Benchmark for TaCl4 (C2/m)

Density
- lab: 4.35 g/cm³ (monoclinic)
- lab: 4.32 g/cm³ (monoclinic, X-ray density)
- calculated, r²SCAN+rVV10: 4.43 g/cm³
- calculated, PBE+D3(BJ): 4.435 g/cm³
- calculated, r²SCAN: 4.09 g/cm³

Volume
- lab: 24.57 Å³/atom (diffraction)
- calculated, vdW-DF3-opt2: 23.94 Å³/atom
- calculated, optB88-vdW: 24.49 Å³/atom
- calculated, PBEsol: 26.77 Å³/atom
- calculated, PBE0: 30.7 Å³/atom
- calculated, LDA: 22.32 Å³/atom
- calculated, LAK: 24.91 Å³/atom
- calculated, r²SCAN: 26.19 Å³/atom
- calculated, RPBE: 36.13 Å³/atom
- calculated, BLYP: 74.84 Å³/atom
- calculated, revTPSS: 35.89 Å³/atom
- calculated, HSE06: 30.66 Å³/atom
- calculated, PBE: 31.46 Å³/atom
- calculated, PET-MAD (a learned potential that was trained on r²SCAN), at its own relaxed structure and not DFT's: 25.96 Å³/atom
- calculated, r²SCAN0: 26.21 Å³/atom

Formation energy
- lab: -705 kJ/mol, or -1.461 eV/atom (formation enthalpy, monoclinic, 298 K)
- calculated, PBEsol: -1.391 eV/atom
- calculated, RPBE: -1.297 eV/atom
- calculated, PET-OMATPES (a learned potential that was trained on r²SCAN), at its own relaxed structure and not DFT's: -1.557 eV/atom
- calculated, HSEsol: -1.474 eV/atom
- calculated, r²SCAN-L: -1.518 eV/atom
- calculated, revPBE: -1.288 eV/atom
- calculated, LDA: -1.55 eV/atom
- calculated, r²SCAN: -1.566 eV/atom
- calculated, revPBE+D3: -1.408 eV/atom
- calculated, PBE0: -1.456 eV/atom
- calculated, PBE: -1.364 eV/atom
- calculated, RPA, on the r²SCAN+rVV10 structure: -1.46 eV/atom
- calculated, SCAN: -1.533 eV/atom
- calculated, vdW-DF2: -1.579 eV/atom